First-principles data

compound  space group  system  functional  remark  result  observed
m-ZrO$_2$  -  -  GGA-PBEsol  -  mean separation ⟨d⟩ between zirconium and its 7 closest neighbors 2.153 Å  -
Fe$_8$SnGeSi$_6$  R3  -  PBE+rVV10L  doubtful: it includes the strain energy of another functional's geometry  ΔE$_{mix}$ vs. R3 Fe$_4$GeSi$_3$ and R3 Fe$_4$SnSi$_3$ 3.601 meV per atom  -
NiO  Fm-3m  (110) surface, 7.4 Å film  GGA-PBE  not the ground state; doubtful  density of states within about 0.2 eV of the Fermi energy 0.668 states/eV per atom; spin polarization near E$_F$ -24.38 %; largest atomic spin magnetic moment 1.145 Bohr magnetons  -
KLi$_4$NbO$_5$  P$\bar{1}$  -  GGA-PBEsol  -  formation enthalpy -2.31 eV atom⁻¹  -
LiAg  I41/amd  (001) surface, 4.5 Å film  PBEsol+D3  doubtful: it includes the strain energy of another functional's geometry  γ$_{surf}$ 1.09 J m-2  -
WMoTe$_4$  Pmmn  two-dimensional crystal, 2 layers  HSE06@PBE  -  IP 4.81 eV  -
rock salt SrS (110)  -  10.7 Å film  GGA-PBE  -  electron affinity χ 2.07 eV  -
tetragonal SrTiO$_3$  -  -  SCAN  -  calculated bandgap energy 2.31 eV  band gap = 3.2 eV (single crystal, 4.2 K, spectroscopic ellipsometry)
BaSeS (010)  Cc  7.4 Å film  HSE06@PBE  -  IP 4.42 eV  -
YCu  -  (110) film, about 7 Å thick, with Sc for the outermost Y  DFT-LDA  -  density of states within about 0.2 eV of the Fermi energy 1.111 states/eV per atom  -
MnSb  P6$_3$/mmc  -  WC  -  net spin moment 1.42 μ_B/atom  saturation moment per atom = 1.75 μB
tiemannite (HgSe)  -  (110) slab, 8.7 Å film  DFT-LDA  -  IP 5.55 eV  HgSe (F-43m): ionisation energy = 5.8 eV (photoelectric threshold)